Calculated properties

NbRu2O6 in Pmmn by r²SCAN (remark: the magnetic order is undecided) → highest magnetic moment on any atom 0.69 μB, saturation magnetisation μ_0M_s 0.00 T, abs(P(EF)) 0.00 %
weberite-type NbGd3O7 in Cmcm by r²SCAN (remark: the magnetic order is undecided) → highest magnetic moment on any atom 6.87 μB, saturation magnetisation μ_0M_s 0.00 T, magnetic energy difference ΔE = E_other − EFM (lowest-energy other order) -3 meV per magnetic atom
PtIrNi2 in R-3m by r²SCAN → highest magnetic moment on any atom 0.98 μB, saturation magnetisation μ_0M_s 0.00 T, abs(P(EF)) 0.00 %, magnetic energy difference ΔE = E_other − EFM (lowest-energy other order) -5 meV per magnetic atom
Ti2Mn2Sr3BaO12 in Pmmm by r²SCAN → highest magnetic moment on any atom 2.43 μB, saturation magnetisation μ_0M_s 0.00 T, magnetic energy difference ΔE = E_other − EFM (lowest-energy other order) -53.8 meV per magnetic atom
gadolinium aluminate perovskite by r²SCAN → highest magnetic moment on any atom 6.86 μB, saturation magnetisation μ_0M_s 0.00 T, magnetic energy difference ΔE = E_other − EFM (lowest-energy other order) -2 meV per magnetic atom [lab value: ordered moment = 6.1 μB (for Gd, below 0.83 of the Néel temperature, neutron diffraction)]
TaVC2 in I41/amd by r²SCAN → highest magnetic moment on any atom 0.82 μB, saturation magnetisation μ_0M_s 0.00 T, abs(P(EF)) 0.00 %, magnetic energy difference ΔE = E_other − EFM (lowest-energy other order) -56 meV per magnetic atom
SnCr3C6SbTe2 in P3m1 by r²SCAN (remark: the magnetic order is undecided) → highest magnetic moment on any atom 3.74 μB, saturation magnetisation μ_0M_s 0.11 T, abs(P(EF)) 2 %, magnetic energy difference ΔE = E_other − EFM (lowest-energy other order) -110 meV per magnetic atom
NiBiNaTeO6 in R3 by HSE → highest magnetic moment on any atom 1.72 μB, saturation magnetisation μ_0M_s 0.00 T, magnetic energy difference ΔE = E_other − EFM (lowest-energy other order) -8 meV per magnetic atom
CeLiCs2F6 in Fm-3m by r²SCAN+U (remark: the magnetic order is undecided) → highest magnetic moment on any atom 0.94 μB, saturation magnetisation μ_0M_s 0.07 T, magnetic energy difference ΔE = E_other − EFM (lowest-energy other order) 0.0 meV per magnetic atom
CrFe2Pd4 in C2/m by r²SCAN (remark: the magnetic order is undecided) → highest magnetic moment on any atom 3.51 μB, saturation magnetisation μ_0M_s 0.44 T, abs(P(EF)) 63 %, magnetic energy difference ΔE = E_other − EFM (lowest-energy other order) -180 meV per magnetic atom
Na3Mo4O12 in R-3 by r²SCAN+U (remark: the magnetic order is undecided) → highest magnetic moment on any atom 1.66 μB, saturation magnetisation μ_0M_s 0.13 T, magnetic energy difference ΔE = E_other − EFM (lowest-energy other order) 0.0 meV per magnetic atom
GdLa17O24Cl6 in P1 by r²SCAN (remark: the magnetic order is undecided) → highest magnetic moment on any atom 6.81 μB, saturation magnetisation μ_0M_s 0.08 T, magnetic energy difference ΔE = E_other − EFM (lowest-energy other order) 0.0 meV per magnetic atom
Al8Mn5 in I-43m by r²SCAN → highest magnetic moment on any atom 3.21 μB, saturation magnetisation μ_0M_s 0.00 T, abs(P(EF)) 0.00 %, magnetic energy difference ΔE = E_other − EFM (lowest-energy other order) -56 meV per magnetic atom
Gd5Rh11 in F-43m by r²SCAN (remark: the magnetic order is undecided) → highest magnetic moment on any atom 7.12 μB, saturation magnetisation μ_0M_s 1.44 T, abs(P(EF)) 13 %, magnetic energy difference ΔE = E_other − EFM (lowest-energy other order) 4 meV per magnetic atom
Ti2Hf in P6/mmm by r²SCAN → highest magnetic moment on any atom 0.71 μB, saturation magnetisation μ_0M_s 0.00 T, abs(P(EF)) 0.00 %, magnetic energy difference ΔE = E_other − EFM (lowest-energy other order) -16 meV per magnetic atom
Mn2CaP2 in P-3m1 by r²SCAN → highest magnetic moment on any atom 3.84 μB, saturation magnetisation μ_0M_s 0.00 T, magnetic energy difference ΔE = E_other − EFM (lowest-energy other order) -407 meV per magnetic atom [lab value: ordered moment = 4.2 μB (single crystal, for Mn, 6 K, single-crystal neutron diffraction)]